First-principles data

Bi2Te3, ultrathin sheet, bilayer, one layer rotated by 180°, Te directly above Te
functional: DFT-HSE06
computed band gap: 1.23 eV

cristobalite-like GeSe2 (I-42d)
functional: revPBE
remark: doubtful: it includes the strain energy of another functional's geometry
formation energy per atom: -0.20 eV per atom
experiment: GeSe2 (P21/c): formation enthalpy -102 kJ/mol, or -0.353 eV per atom (by combustion calorimetry in fluorine)

ordered Hf0.5Zr0.5Ta0.5Nb0.5S4 (P2/m), superlattice, 1/1 stacking
functional: DFT (LDA)
remark: doubtful: it includes the strain energy of another functional's geometry
formation energy per atom: -1.43 eV per atom

MoTe2, ultrathin sheet
functional: PBE+D3(BJ)
E_vac − E_CBM: 3.64 eV

WSeTe, ultrathin sheet, 180°-twisted bilayer with Te in the hollow position
functional: DFT-HSE06
computed minimum direct band gap: 1.405 eV

CrFeTe2 (Pmmn), superlattice, 2/2 stacking
functional: DFT-PBEsol
Fe–neighbour distance averaged over the 8 closest atoms: 2.681 angstrom

InGaS2, sheet, two layers, turned 180°, S over a hollow
functional: BLYP+D3
computed minimum direct band gap: 1.546 eV

BiSbSe3, ultrathin sheet
functional: MS2
remark: doubtful
E_vac − E_CBM: 4.90 eV

Ca2SrMgSi2 (Pmc2_1), superlattice, 1/1 stacking
functional: PET-OMat-S+D3(BJ) (machine-learned potential)
Voigt–Reuss–Hill shear modulus: 26.52 GPa
Young's modulus (Voigt–Reuss–Hill average): 64.71 GPa
largest normal-mode wavenumber at the simulation cell's Brillouin-zone center: 273.0 cm^-1
Poisson's ratio (Hill): 0.220
isotropic aggregate VP: 5.239 km/s
polycrystalline shear wave velocity: 3.139 km/s

ordered In0.5Ga0.5S0.5Se0.5, ultrathin sheet, parallel-stacked bilayer, Se on top of Ga
functional: HSE06@PBE
remark: doubtful
E_vac − E_CBM: 4.43 eV

WSiGe (Cmmm), superlattice, 1/1 stacking
functional: PET-MAD-S 1.6 (machine-learned potential)
formation energy per atom: -0.06 eV per atom

CuAgIn2S4 (P-4m2), superlattice, 1/1 stacking
functional: DFT (LDA)
V/N: 21.8 Å³ per atom

Cu2ScGaO4 (P-3m1), superlattice, 1/1 stacking
functional: LDA+U
average electron effective mass: 0.45 m_e

ordered K0.5Na0.5Au (P4/mmm)
functional: DFT-PBE
bulk modulus B0: 20 GPa

HgGeSe2, ultrathin sheet
functional: rev-vdW-DF2
a-axis length: 4.151 angstrom
average nearest-neighbour interatomic distance: 2.622 angstrom
thickness between the outermost atoms: 4.816 angstrom

LiCuSb (P6_3mc)
functional: DFT-PBEsol
average DOS within approximately ±0.4 eV of the Fermi level: 0.376 states/eV per atom

CdBr2, ultrathin sheet, parallel bilayer, Br-on-Br stacking
functional: DFT (LDA)
interlayer binding energy of the bilayer: 0.056 J/m2

MgCdHg4Se6 (C2), superlattice, 1/1 stacking
functional: DFT-PBEsol
Cd–neighbour distance averaged over the 4 closest atoms: 2.681 angstrom
Mg–neighbour distance averaged over the 4 closest atoms: 2.645 angstrom

HfTiTa2N4 (Pmm2), 2 + 2 superlattice
functional: DFT-PBEsol
average DOS within approximately ±0.4 eV of the Fermi level: 0.388 states/eV per atom

CrSe2, sheet, two layers, turned 180°, Se over Se
functional: DFT (LDA)
average DOS within approximately ±0.2 eV of the Fermi level: 0.841 states/eV per atom
spin polarisation near the Fermi level: 85.53 %
maximum local spin moment: 2.288 μ_B

InS, ultrathin sheet, bilayer, one layer rotated by 180°, S directly above S
functional: DFT-HSE06
computed band gap: 2.47 eV

Al2AsBi (P-4m2)
functional: MACE-MPA-0 (machine-learned potential)
elastic stiffness constant C44: 27.36 GPa
largest normal-mode wavenumber at the simulation cell's Brillouin-zone center: 306.1 cm^-1
Poisson's ratio (Hill): 0.324
isotropic aggregate VP: 3.943 km/s
polycrystalline shear wave velocity: 2.014 km/s
Debye temperature (elastic): 221.6 K

ordered MnCuCdAl0.5In0.5 (P4mm), superlattice, 1/1 stacking
functional: SevenNet-l3i5 (machine-learned potential)
formation energy per atom: 0.05 eV per atom

ordered Cs0.5Rb0.5O (Pmmn), superlattice, 1/1 stacking
functional: DFT-PBEsol
average electron effective mass: 0.61 m_e